DFT results

With LDA (VWN), we obtain for ordered NaCl₀.₈Br₀.₂ (R-3m) (biaxial ε_∥ = -2.25%, (0001) plane) a theoretical minimum direct band gap of 3.872 eV.

With GFN1-xTB (tight binding), we obtain for ordered Sn₀.₁Si₀.₄Ge₀.₅ (I-4) (+0.8% [001] uniaxial strain) a V/N of 23.9 Å³/atom.

Calculations on niobium pentoxide (P2/m) with DFT (PBE) (remark: doubtful) yield an electron effective mass m* of 0.65 m0. When Nb2O5 (α) is measured, the electron mass is 4 m_e (oxygen-deficient, n-type, Seebeck effect).

Calculations on CaF2 (Pnma) with PBE+D3(BJ) (remark: doubtful: it includes the strain energy of another functional's geometry) yield an E_form of -3.96 eV/atom. In experiments on CaF2 (fluorite, Fm-3m), the formation enthalpy is -1219.6 kJ/mol (298.15 K).

Calculations on Zr8Al2C3N3 (P-3m1) with MACE-MPA-0 (machine-learned potential) yield a V/N of 14.8 Å³/atom.

Calculations on hexagonal close-packed lithium (-1% [11-20] uniaxial strain) with MEAM (force field) yield a V/N of 21.2 Å³/atom. In the lab, unstrained Li (P63/mmc) shows a volume of 21.34 Å³/atom (78 K, diffraction).

With DFT (PBEsol), we obtain for GeTiO₃ (Pm-3m) a VRH Poisson's ratio of 0.304, a speed of sound (longitudinal, polycrystalline) of 7.999 km/s, a polycrystalline transverse sound velocity of 4.240 km/s and a θ_D from the mean sound velocity of 628.5 K.

Calculations on Zr₂LaCsO₆ (Amm2) (-3% strain along [010], no Poisson relaxation) with r2SCAN meta-GGA yield an electron effective mass m* of 0.63 m0.

With r²SCAN+D3(BJ), we obtain for AlGa₂BAs₄ (P3m1) (-4.5% strain along [1-100], no Poisson relaxation) an elastic strain energy of 21.10 meV atom⁻¹ and a uniaxial stress (tension positive) of -7.658 GPa.

Calculations on ordered Sn₀.₂₅Si₀.₇₅C (P3m1) (biaxial ε_∥ = -1.5%, (0001) plane) with GFN1-xTB (tight binding) yield a V/N of 11.5 Å³/atom.

Calculations on GeBi₄Te₇ (P-3m1) (biaxial ε_∥ = -1%, (0001) plane) with GFN1-xTB (tight binding) yield an elastic strain energy of 0.814 meV atom⁻¹ and an average of the two in-plane principal stresses (tension taken as positive) of -0.495 GPa.

With DFT (PBE), we obtain for MnHgS₂ (Cm) (biaxial ε_∥ = -1.6%, (001) plane) a V/N of 23.4 Å³/atom.